DFT results

tetragonal LiCo2P2 (lithium cobalt phosphide) [I4/mmm, tetragonal], fixed MgCo2P2 cell | HSE06 | wavenumber of the lowest-lying optical phonon at the Brillouin zone centre (negative if imaginary): 231.2 cm-1
Sc2SbTe [R3m] | PET-MAD-S 1.6 (machine-learned potential) | wavenumber of the lowest-lying optical phonon at the Brillouin zone centre (negative if imaginary): 105.2 cm-1
CaAuAs [P-6m2], +4.5% uniaxial strain along [1-100], other dimensions held | r2SCAN | wavenumber of the lowest-lying optical phonon at the Brillouin zone centre (negative if imaginary): 39.94 cm-1
Bi4Se3O4 [Amm2] | HSE06 | wavenumber of the lowest-lying optical phonon at the Brillouin zone centre (negative if imaginary): -35.18 cm-1
monoclinic Li2SiTe3 [Cc, monoclinic] | r2SCAN | wavenumber of the lowest-lying optical phonon at the Brillouin zone centre (negative if imaginary): 39.45 cm-1 | ε∞ (isotropic average): 5.972 | polarization-averaged long-wavelength refractive index: 2.444
α-cristobalite GeO2 [P41212, tetragonal], (100)-plane biaxial strain: -1.5%, cell clamped out of plane | r2SCAN | wavenumber of the lowest-lying optical phonon at the Brillouin zone centre (negative if imaginary): 72.95 cm-1 | ε∞ (isotropic average): 2.826 | polarization-averaged long-wavelength refractive index: 1.681 [measured: unstrained GeO2 (P42/mnm): electronic permittivity 4.4 (along c); unstrained GeO2 (amorphous): refractive index 1.607 (at 589 nm)]
cubic Hf3TaN (hafnium tantalum nitride) [Pm-3m, cubic] | vdW-DF | wavenumber of the lowest-lying optical phonon at the Brillouin zone centre (negative if imaginary): 106.8 cm-1
Sn3Ge2Pb [I-4m2] | HSE06 | wavenumber of the lowest-lying optical phonon at the Brillouin zone centre (negative if imaginary): 33.98 cm-1